Calculated properties

Pb3S2Se [#63] by PBE (remark: doubtful: the cells may differ in a second way, such as a distortion that only some of them made, so their differences needn't come from the stated change) → calculated band gap 0.45 eV
NaScSi2O6 [C2/c] by MACE-MPA-0 (machine-learned potential) → formation energy -3.06 eV/atom
GeSnO2 [P4mm] by PBE+rVV10L → hole mass (harmonic mean over directions) 1.106 m_e
In4GaAlSb6 [#6] by PET-OMat-S (machine-learned potential) → shear modulus (Hill average) 19.09 GPa, Young's modulus (Hill average) 49.02 GPa, Poisson's ratio (Hill average) 0.284, Vickers hardness (empirical estimate) 2.882 GPa, longitudinal speed of sound in a polycrystal 3.493 km/s, transverse speed of sound in a polycrystal 1.918 km/s
Ga4O [#215] by LDA → volume 16.3 Å³/atom
Cu3Cd [#47] by RPBE → density of states within about 0.2 eV of the Fermi level 0.297 states/eV per atom, mean Fermi velocity 10.70 10⁵ m/s
YAlN2 [#141] by LDA (remark: doubtful: it includes the strain energy of another functional's geometry) → formation energy -1.63 eV/atom
L12 FeNi3 [#221] by SevenNet-0 (machine-learned potential) (remark: without LO-TO splitting) → highest zone-center phonon frequency 293 cm-1
SnGePb6 [#38] by PBEsol → volume 29.5 Å³/atom
strontium titanate [#38] by PBEsol → volume 11.9 Å³/atom; vs observed: SrTiO3 (Pm-3m): volume 11.91 Å³/atom (diffraction)
TaNbSb2O10 [Pm], +1.2% biaxial strain in the (001) plane by PBEsol → longest distance from Nb to its first shell of neighbours 2.244 Å, strain normal to the (001) plane -0.931 %
TaMoS2Se2 [P3m1] by PET-MAD-S 1.6 (machine-learned potential) (remark: doubtful: it includes the strain energy of another functional's geometry) → formation energy -0.94 eV/atom
Zr5SiN8 [#82] by PET-MAD-S 1.6 (machine-learned potential) → volume 13.2 Å³/atom
Zn2HfGeO6 [R3] by SevenNet-l3i5 (machine-learned potential) → shear modulus (Hill average) 82.34 GPa, Young's modulus (Hill average) 215.8 GPa, elastic constant C11 330.9 GPa, elastic constant C12 154.6 GPa, elastic constant C13 125.2 GPa, elastic constant C33 258.2 GPa
W3MoS7Se [#156], +2% (0001) biaxial strain by PBE+D3(BJ) → strain normal to the (0001) plane -0.646 %
NaLiMnO3 [#43] by PBE+U → largest spin moment on one atom 3.210 μB